Simulation summary

Task: estimate the DFT-HSE06 result for aluminum arsenide.
Answer: calculated minimum direct band gap 2.96 eV and calculated band-gap energy (incl. SOC) 1.97 eV
In the lab, it shows a smallest direct gap of 3.02 eV (at room temperature) and a band gap of 2.16 eV (298 K).

Task: estimate the DFT-HSE06 result for Ba₂ZnSi₂O₇ in C2/c.
Answer: calculated minimum direct band gap 6.12 eV

Q: What does DFT-HSE06 give for Zr₃Te₂S₄ in C2/m?
A: The calculated minimum direct band gap is 0.75 eV, the calculated band-gap energy (incl. SOC) is 0.41 eV, the theoretical density is 4.21 g cm⁻³ and the energy above the lowest-energy combination of other phases is 6 meV/atom.

Task: estimate the DFT-HSE06 result for GePN3 in P21.
Answer: calculated minimum direct band gap 5.57 eV

Task: estimate the DFT-HSE06 result for RbDyZnTe₃ in Cmcm (remark: 4f levels left out).
Answer: calculated minimum direct band gap 2.12 eV and calculated band-gap energy (incl. SOC) 1.89 eV

Task: estimate the PBE0 result for itsiite (Ba₂CaSi₄B₂O₁₄).
Answer: calculated minimum direct band gap 7.44 eV, theoretical density 3.62 g cm⁻³ and energy above the lowest-energy combination of other phases -16 meV/atom

Task: estimate the DFT-HSE06 result for KAgTeS₃ in P2₁/c.
Answer: calculated minimum direct band gap 2.73 eV and calculated band-gap energy (incl. SOC) 2.65 eV
When KAgTeS3 (β) is measured, the band gap is 2.4 eV.

Task: estimate the HSE06+D3 result for YBiSe₃ in Pnma.
Answer: calculated minimum direct band gap 1.71 eV, calculated band-gap energy (incl. SOC) 1.22 eV, theoretical density 6.45 g cm⁻³ and energy above the lowest-energy combination of other phases 48 meV/atom

Q: What does DFT-HSE06 give for delafossite CuRhO₂?
A: The calculated minimum direct band gap is 3.01 eV.

Task: estimate the HSE06+D3 result for antimony oxysulfide in P1̄.
Answer: calculated minimum direct band gap 1.78 eV, calculated band-gap energy (incl. SOC) 1.74 eV, theoretical density 5.20 g cm⁻³ and energy above the lowest-energy combination of other phases -3 meV/atom
Experiment gives it a density of 4.6 g/cm³ (kermesite).

Q: What does DFT-HSE06 give for PrCuSe2 in P21/c (remark: 4f levels left out)?
A: The calculated minimum direct band gap is 1.60 eV and the calculated band-gap energy (incl. SOC) is 1.53 eV.

Q: What does DFT-HSE06 give for BeGeAs₂ in I4̄2d?
A: The calculated minimum direct band gap is 1.71 eV.

Task: estimate the DFT-HSE06 result for LiLa(CN₂)₂ in P2₁/m.
Answer: calculated minimum direct band gap 4.39 eV, calculated band-gap energy (incl. SOC) 4.28 eV, theoretical density 3.67 g cm⁻³ and energy above the lowest-energy combination of other phases 8 meV/atom

Task: estimate the DFT-HSE06 result for Rh₂UO₆ in P4₂/mnm.
Answer: calculated minimum direct band gap 2.25 eV, theoretical density 8.56 g cm⁻³ and energy above the lowest-energy combination of other phases -27 meV/atom

Q: What does DFT-HSE06 give for SrO₃ in Aea2?
A: The calculated minimum direct band gap is 4.46 eV and the calculated band-gap energy (incl. SOC) is 4.46 eV.

Q: What does DFT-HSE06 give for lithium oxalate in P2₁/c?
A: The calculated minimum direct band gap is 5.34 eV.